{"formula": "D022 VAl3", "sg": "I4/mmm", "xc": "r²SCAN", "maximum ρλ over the transport axes [×10⁻¹⁶ Ω m²]": 108}
{"formula": "Sr3AgSbO6", "sg": "R-3c", "xc": "HSE06", "calculated lowest direct bandgap [eV]": 3.79, "calculated fundamental gap including spin–orbit effects [eV]": 3.47, "calculated minimum direct band gap with spin-orbit coupling [eV]": 3.74}
{"formula": "Hf₂Co₂Ni", "sg": "No. 71", "xc": "r²SCAN", "electronic density of states at the Fermi level N(EF) [per eV per atom]": 0.75}
{"formula": "Ge5SeS4", "sg": "C2/m", "xc": "r²SCAN", "bulk-to-shear modulus ratio": 1.15, "compressional wave velocity [km s⁻¹]": 4.98, "vt [km s⁻¹]": 3.16, "average sound velocity [km s⁻¹]": 3.47, "Debye temperature [K]": 380, "κ_min [W/mK]": 0.85}
{"formula": "K₃Ag₃Ta₂Se₈", "sg": "No. 15", "xc": "r2SCAN+rVV10", "Bader volume averaged over K sites [Å^3]": 22.7, "Bader volume averaged over Ag sites [Å^3]": 23.2, "Bader volume averaged over Ta sites [Å^3]": 15.3, "Bader volume averaged over Se sites [Å^3]": 37.2}
{"formula": "Ca₂AgP", "sg": "No. 11", "xc": "r2SCAN + spin-orbit coupling", "hole-band spin splitting [meV]": 0.00, "VB spin-splitting coefficient α [eV Å]": 0.00, "conduction-band spin splitting Δc [meV]": 0.00, "spin-splitting parameter α of the conduction band [eV Å]": 0.00}
{"formula": "K₃Y₃ZrS₈", "sg": "No. 166", "xc": "r2SCAN+rVV10", "K 3p orbital occupancy per atom": 6.0, "occupied K 3p band center relative to the valence band maximum [eV]": -12.75, "Y 4d orbital occupancy per atom": 1.7, "Zr 4d orbital occupancy per atom": 2.5, "S 3p orbital occupancy per atom": 4.9, "occupied S 3p band center relative to the valence band maximum [eV]": -1.60}
{"formula": "ilmenite-type cobalt titanium trioxide", "expt.": "ordered moment 3.08 μB (ilmenite, for Co, 1.5 K, neutron powder diffraction)", "xc": "r2SCAN+U", "largest sphere-integrated spin magnetic moment [μB]": 2.59}
{"formula": "C20H30N2O6P2", "sg": "P-1", "xc": "r2SCAN+rVV10", "E(VB) − E(VB−1) [eV]": 0.00}
{"formula": "CaMgPd₄Sn₂", "sg": "No. 166", "xc": "r²SCAN", "width of the photon-energy range with hyperbolic dispersion [eV]": 0.00, "absorptive part ε2 of the interband dielectric function averaged from 800 to 2500 nm": 11}
{"formula": "Ca8PdAg2", "sg": "C2/m", "xc": "r²SCAN", "unscreened intraband plasma energy [eV]": 3.29, "lowest bare plasma energy over all polarisations [eV]": 3.12, "lowest-energy plasmon [eV]": 9.52, "Q_LSP (−ε′/ε″) at 633 nm": 1.2, "total solar absorptance of an opaque surface [%]": 32, "fraction of daylight transmitted by a 10-nm-thick film [%]": 54}
{"formula": "SrAuScSe₃", "sg": "No. 12", "xc": "r²SCAN", "ΔEf [eV atom⁻¹]": -1.5}
{"formula": "6H-ZnSe", "sg": "P63mc", "expt.": "ZnSe (zincblende, F-43m): hole mass 0.6 m_e", "xc": "r²SCAN", "density of states effective mass for electrons [m_e]": 0.13, "CB effective density of states at 300 K [cm⁻³]": 1.2e+18, "gap to the next-higher conduction band [eV]": 0.90, "hole eff. mass [m_e]": 0.99, "effective hole mass for density of states calculations [m_e]": 1.6, "NV (300 K) [cm⁻³]": 5.2e+19}
{"formula": "shandite-type Rh₃Tl₂S₂", "xc": "r²SCAN", "Rh-site Vzz [×10²¹ V/m²]": -2.24, "asymmetry parameter η of the Rh EFG tensor": 0.35, "S-site Vzz [×10²¹ V/m²]": -4.27, "asymmetry parameter η of the S EFG tensor": 0.00, "abs(CQ) for S [MHz]": 7.16, "highest zero-field quadrupole resonance frequency of the S nuclei [MHz]": 3.58}
{"formula": "Ca₂Au₃Al₄Ge₂", "sg": "No. 65", "xc": "r²SCAN", "ħω_p [eV]": 5.09, "root mean square (RMS) electron velocity on the Fermi surface [×10⁵ m/s]": 8.24, "ρλ [×10⁻¹⁶ Ω m²]": 15.9, "min. plasma freq. [eV]": 3.59, "largest principal value of ωp [eV]": 5.89, "resistivity–mean free path product along the best axis [×10⁻¹⁶ Ω m²]": 12.2}
{"formula": "KTlTcF6", "sg": "P-31c", "xc": "r²SCAN", "total magnetic moment per atom [μ_B/atom]": 0.0}
{"formula": "Nb₃O₇Cl", "sg": "No. 62", "xc": "r2SCAN shifted to the HSE06 gap", "refractive index for 589 nm light polarised parallel to the a-axis": 2.24, "refractive index n along [010] at λ = 589 nm": 2.38, "index of refraction for c-polarized light (589 nm)": 2.25}
{"formula": "SrCa₂AgN", "sg": "No. 123", "xc": "r2SCAN+rVV10", "unscreened intraband plasma energy [eV]": 3.48, "lowest bare plasma energy over all polarisations [eV]": 3.43, "lowest-energy plasmon [eV]": 6.25, "total solar absorptance of an opaque surface [%]": 55, "fraction of daylight transmitted by a 10-nm-thick film [%]": 63, "width of the photon-energy range with hyperbolic dispersion [eV]": 0.00}
{"formula": "Cs2DyPu2S6", "sg": "C2/m", "xc": "r2SCAN+rVV10", "local magnetic moment on Pu excluding 4f moments [μB]": 4.38}
{"formula": "NiAs-type nickel monoantimonide", "xc": "r²SCAN", "Ni 3d orbital occupancy per atom": 8.9, "occupied Ni 3d band centre relative to EF [eV]": -2.30, "Sb 5s orbital occupancy per atom": 1.7, "occupied Sb 5s band centre relative to EF [eV]": -10.01, "Sb 5p orbital occupancy per atom": 3.5, "occupied Sb 5p band centre relative to EF [eV]": -4.09}
{"formula": "Y₃Au₄Si₄", "sg": "No. 71", "xc": "r²SCAN", "D(EF) with spin-orbit interaction [per eV per atom]": 0.19}
{"formula": "Zr₆AlSn", "sg": "No. 123", "xc": "r²SCAN", "width of the photon-energy range with hyperbolic dispersion [eV]": 0.00, "absorptive part ε2 of the interband dielectric function averaged from 800 to 2500 nm": 50}
{"formula": "Sr₂Pd₃Zn₆", "sg": "No. 189", "xc": "r²SCAN", "reflectance (λ = 450 nm) [%]": 66, "reflectance (λ = 550 nm) [%]": 68, "reflectance (λ = 633 nm) [%]": 70, "reflectance (λ = 650 nm) [%]": 70}
{"formula": "Rb₄Pt₂AsP", "sg": "No. 38", "xc": "r2SCAN+rVV10", "minimum platinum–phosphorus bond distance d_min [Å]": 2.29, "minimum platinum–arsenic bond distance d_min [Å]": 2.46, "minimum rubidium–phosphorus bond distance d_min [Å]": 3.40, "minimum rubidium–arsenic bond distance d_min [Å]": 3.45}